Ca₃CdO₄ in Pm3̄m was studied in DFT-HSE06, where its computed Eg^dir equals 3.45 eV, its computed band gap with SOC equals 2.61 eV, its volumetric mass density equals 4.54 g/cm^3 and its ΔE vs. competing phases equals 1 meV per atom.

Within DFT-HSE06, Si₂O₃S in C2/m is found to have a computed Eg^dir of 6.11 eV.

MnTiO₄ in Cmmm was studied in r2SCAN+U, where its computed Eg^dir equals 1.25 eV.

Tl₂BaO₂ in R3̄m was studied in DFT-HSE06, where its computed Eg^dir equals 2.53 eV and its computed band gap with SOC equals 2.28 eV.

KGeTaO₅ in P2₁/c was studied in DFT-HSE06, where its computed Eg^dir equals 5.61 eV.

Sr3AlHO4 in I4/mcm was studied in DFT-HSE06, where its computed Eg^dir equals 6.09 eV.

Ga₃F₈ in Cc was studied in DFT-r2SCAN, where its computed Eg^dir equals 0.69 eV.

Ge₂As₂Te₅ in P3̄m1 was studied in DFT-HSE06, where its computed Eg^dir equals 0.60 eV.

Experiment gives Cu3TaSe4 (P-43m) a band gap of 2.43 eV (powder, optical absorption). Within DFT-HSE06, sulvanite-type Cu3TaSe4 in P-43m is found to have a computed Eg^dir of 2.98 eV and a computed band gap with SOC of 2.39 eV.

Na3InSb2 in Ibam was studied in DFT-HSE06, where its computed Eg^dir equals 0.87 eV and its computed band gap with SOC equals 0.42 eV.

ordered K₀.₅Na₁.₅Pb₂TeSe₂ in R3̄m was studied in r2SCAN+rVV10, where its computed Eg^dir equals 1.33 eV.

scheelite zirconium germanate was studied in DFT-HSE06, where its computed Eg^dir equals 5.98 eV and its volumetric mass density equals 6.07 g/cm^3.